Computed values

1. hexagonal RhCu (P-6m2, No. 187): PW91 mean density of states in a window of roughly ±0.2 eV centred on E_F 1.406 states/eV per atom, average v_F 2.790 10⁵ m/s, DOS spin polarization near E_F -15.65 %, highest spin moment of any atom 0.271 μB
2. cubic MnCr2O4 (F-43m, No. 216), (001) biaxial strain, ε = -1%: PBEsol+U net magnetic moment μ 0.86 μB/atom; vs lab value: unstrained MnCr2O4 (spinel, Fd-3m): saturation moment per atom 0.166 μB
3. red lead (Pb3O4), +1% axial strain in the [100] direction: PBEsol hole effective mass (harmonic mean over directions) 1.082 m_0, E_strain 0.001 meV atom⁻¹, uniaxial stress (tension positive) 0.005 GPa
4. tetragonal Sr2PbSnO6 (P4/mmm, No. 123), at p = 2.5 GPa: PBEsol (remark: doubtful) mean density of states in a window of roughly ±0.2 eV centred on E_F 0.014 states/eV per atom
5. Li5SbO (F-43m): PBE+D3 calculated VBM–CBM gap 0.82 eV
6. rhombohedral Cs2O (R-3m, No. 166): PBE+D3 (remark: doubtful: it relaxed to a cell whose proportions differ from the given one's by over 8%) volume 33.1 Å³/atom; vs lab value: volume 33.10 Å³/atom (diffraction)
7. rhombohedral ordered Ge0.9Sn0.1 (R3m, No. 160): LDA D_calc 5.485 g/cm^3, average nearest-neighbour interatomic distance 2.451 Å, a-axis length 4.043 Å, c-axis length 49.56 Å, mean Sn-site bond distance (CN = 4) 2.564 Å
8. cubic W3Pt (Pm-3m, No. 221), at the lattice parameters of Ni3Pt: PBE mean density of states in a window of roughly ±0.2 eV centred on E_F 0.592 states/eV per atom, average v_F 8.214 10⁵ m/s, polycrystalline shear modulus in the Voigt-Reuss-Hill approximation 291.1 GPa, VRH-averaged elastic modulus E 782.0 GPa, elastic stiffness c11 1030 GPa, elastic stiffness c12 733.7 GPa
9. tetragonal CoNiGeSi (P4mm, No. 99), (100) biaxial strain, ε = +1.5%: PBEsol mean density of states in a window of roughly ±0.2 eV centred on E_F 0.515 states/eV per atom, average v_F 3.240 10⁵ m/s, E_strain 2.056 meV atom⁻¹, mean in-plane stress σ_∥ (positive = tensile) 1.890 GPa
10. trigonal La5YO9 (P3m1, No. 156), +2.4% (0001) biaxial strain, out-of-plane dimension fixed: PBE E_strain 16.90 meV atom⁻¹, mean in-plane stress σ_∥ (positive = tensile) 6.817 GPa
11. MoPtS4, sheet: HSE06 (remark: doubtful: this k-mesh is coarse for a metal) electron work function 5.60 eV
12. tetragonal SrAl4 (I4/mmm, No. 139), (110) biaxial strain, ε = +1.5%: PBEsol mean density of states in a window of roughly ±0.2 eV centred on E_F 0.272 states/eV per atom, E_strain 3.727 meV atom⁻¹, mean in-plane stress σ_∥ (positive = tensile) 1.831 GPa